First-principles data

Q: What does DFT (r2SCAN) give for intermetallic TiNiCuAl (F-43m, #216) (under 8 GPa)?
A: The V/N is 12.3 A^3/atom.

Q: What does GFN1-xTB (tight binding) give for ordered Al₀.₇₅Ga₀.₂₅P (Amm2, #38)?
A: The V/N is 22.7 A^3/atom.

Task: estimate the SevenNet-0 (machine-learned potential) result for intermetallic SrYIn₄ (I-4m2, #119).
Answer: V/N 29.9 A^3/atom

Task: estimate the HSEsol+SOC result for intermetallic Nb₂Mo (Cmcm, #63).
Answer: V/N 16.6 A^3/atom

Q: What does MACE-MPA-0 (machine-learned potential) give for BaNbNO₂ (P4mm, #99)?
A: The V/N is 14.9 A^3/atom.

Q: What does PET-OMat-S+D3(BJ) (machine-learned potential) give for MgSnO₂ (magnesium tin oxide) (I4mm, #107) (under biaxial strain of +1% in the (100) plane)?
A: The V/N is 17.1 A^3/atom.

In experiments on unstrained TeO2 (P212121), the volume is 15.23 Å³/atom (diffraction).
Q: What does r2SCAN+rVV10 give for γ-TeO₂ (P2₁2₁2₁, #19) (uniaxially strained by -2.4% along [100])?
A: The V/N is 14.9 A^3/atom.

Task: estimate the mBEEF result for CaPb2SnTe4 (P4/mmm).
Answer: V/N 33.6 A^3/atom